First-principles data

| Formula | Space group | System | Functional | Remark | Result | experiment |
|---|---|---|---|---|---|---|
| CoCu2(0001) slab | P-3m1 | 6.3 Å film | PET-OMat-S (machine-learned potential) | - | E_surf 1.51 J m-2 | - |
| SSb6Se4Te4 | - | Si on the Sb site (SiSb) (site 3 of 4) in a sheet, 16.7% Si | PBEsol | - | vertical distance between the top and bottom atoms 6.824 Å; average nearest-neighbor distance at the 6-coordinate dopant site 2.682 Å; relative change in area per atom -2.272 % | - |
| hexagonal cadmium sulphide | - | Au on the Cd site (AuCd), 1 in 18 | PBE | doubtful: it includes the strain energy of another functional's geometry | energy of substitution 2.42 eV | - |
| AuBiCuSn | P3m1 | - | PBEsol | - | E_form -0.06 eV/atom | - |
| Ni3Sn4 | C2/m | - | PBEsol | - | lattice parameter a 12.12 Å; b 4.033 Å; lattice constant c 5.189 Å; D_calc 8.839 g/cm³; mean nearest-neighbour (NN) spacing 2.571 Å; β (conventional cell) 105.3 ° | a = 12.214, b = 4.06, c = 5.219 Å (diffraction, on the paper's own axes), density = 8.65 g/cm³ (298 K) |
| HfZr2TiSi4 | Pm | Sc substituting for Zr (site 1 of 2), 1 in 8 | r²SCAN | doubtful: it includes the strain energy of another functional's geometry | energy of substitution 0.28 eV | - |
| CGeSi6Sn4 | C2 | - | PBEsol | - | E_form 0.27 eV/atom | - |
| BaO3Ta | Pm-3m | Sr on the Ba site (SrBa), 1 in 8 | PBE | - | lattice parameter a 4.121 Å; average nearest-neighbor distance at the 12-coordinate dopant site 2.884 Å; change in cell volume per atom -0.580 % | - |
| I2SSb2Se | Pmc2_1 | nanosheet, 2 layers | PBE+D3(BJ) | - | E_vac − E_VBM 6.02 eV | - |
| Co9MoNb2 | R3m | - | SevenNet-l3i5 (machine-learned potential) | - | polycrystalline shear modulus in the Voigt-Reuss-Hill approximation 60.74 GPa; Hill-averaged Young's modulus 166.9 GPa; C11 308.5 GPa; C12 194.5 GPa; C13 160.5 GPa; C33 345.2 GPa | - |
| AsIn6P5 | C222 | neutral P vacancy (VP) (site 1 of 3), 24-atom cell | mBJ | - | computed maximum bandgap in the neighbourhood of the Fermi energy 0.582 eV; computed gap between the highest occupied and lowest unoccupied levels 0.000 eV | - |
| dhcp aluminum | - | neutral lattice vacancy (VAl) (site 1 of 2), 48-atom cell, from the pure elements | PBEsol | - | energy of formation 0.63 eV | - |
| GaN2Sc(11-20) slab | P3m1 | 8.4 Å film | HSE06 | - | E_vac − E_VBM 5.00 eV | - |
| MoS8W3 | Cm | nanosheet, 2 layers | PBE+D3(BJ) | - | orientationally averaged effective hole mass (harmonic average) 0.910 m_0 | - |
| HfSn2S4Se2 | Cm | - | PET-OMAD-S+D3(BJ) (machine-learned potential) | - | polycrystalline shear modulus in the Voigt-Reuss-Hill approximation 25.57 GPa; Hill-averaged Young's modulus 64.05 GPa; Poisson's ratio (Hill) 0.253 | - |
| Co4Pd(010) slab | Immm | 7.1 Å film | PBE | - | vacuum work function 4.60 eV | - |
| Pb3STe2(10-10) slab | P-3m1 | 11.7 Å film | PBE | - | electron affinity (EA) 4.15 eV | - |
| Al2CoRu(110) slab | P4/mmm | 4.1 Å film | PBEsol | - | mean density of states in a window of roughly ±0.2 eV centred on EF 1.462 states/eV per atom | - |
| CoCuNi(110) slab | I4mm | 8.7 Å film | PBEsol | - | mean density of states in a window of roughly ±0.2 eV centred on EF 0.998 states/eV per atom; spin polarization P close to the Fermi level -65.99 %; maximum local spin moment 1.863 Bohr magnetons | - |
| Ge5Si3Sn2 | I-4m2 | Al on the Si site (AlSi) (site 2 of 2), 1 in 9 | LDA | doubtful: it includes the strain energy of another functional's geometry | energy of substitution -0.01 eV | - |
| Br2ClGe3I6Rb3 | Cm | - | PBEsol | - | CBM effective mass 0.12 m_0 | - |
| Mo3Sn(0001) slab | P6_3/mmc | 9.3 Å film | PBEsol | - | mean density of states in a window of roughly ±0.2 eV centred on EF 0.483 states/eV per atom | - |
| O4SiSn | C222_1 | neutral interstitial H atom (H(i)), 24-atom cell | SCAN | - | net spin magnetic moment per cell 1 Bohr magnetons; maximum local spin moment 0.418 Bohr magnetons | - |
| Mo3S6Se2Ti | Cm | nanosheet, 2 layers | PET-MAD-S 1.6+D3(BJ) (machine-learned potential) | - | cleavage energy 0.46 J m-2 | - |